Computed values

the Ca2AuO2Br (11-20) surface in R-3m (5.7 Å film) was studied in WC (remark: doubtful: it includes the strain energy of another functional's geometry), where its γ_surf equals 0.86 J/m^2.
Within PBEsol, Ce2CuPtIn in Pmc21 is found to have a ΔE_mix vs. P4/mbm Ce2Pt2In and P4/mbm Ce2Cu2In of -20.24 meV/atom.
Within PBEsol, Mg3ScRu2Ir2Zn4 in Cm is found to have an average volume per atom of 14.8 Å3/atom.
A (10-10) surface slab of AgTl2VCl6 (about 12 Å thick (on the ordered crystal's own axes)) was studied in HSE06, where its largest atomic spin magnetic moment equals 1.814 μB.
Pt_Cu in chalcopyrite CuBS2 (1 in 8) was studied in PBEsol, where its theoretical widest gap in the density of states around EF equals 1.237 eV and its theoretical energy separation between the highest filled and lowest empty states equals 0.000 eV. In the lab, undoped CuBS2 (I-42d) shows a band gap of 3.61 eV (powder, UV-Vis diffuse reflectance).
A neutral Ba vacancy (site 1 of 2) in Ba3SiO in Imma (30-atom cell, from the pure elements) was studied in SevenNet-0+D3(BJ) (machine-learned potential), where its E_form equals 1.43 eV.
SrRhPF in P4/nmm was studied in r²SCAN+SOC, where its electronic DOS in a window of about ±0.4 eV centered on the Fermi energy equals 0.422 states/eV per atom.
Within r2SCAN, the IrCoGe4 (101) surface in P4/mmm (13.3 Å film) is found to have an average distance from each atom to its closest neighbor of 2.415 Å, a z_max − z_min of the slab's atomic positions of 11.46 Å and a closest atom–atom distance of 2.368 Å.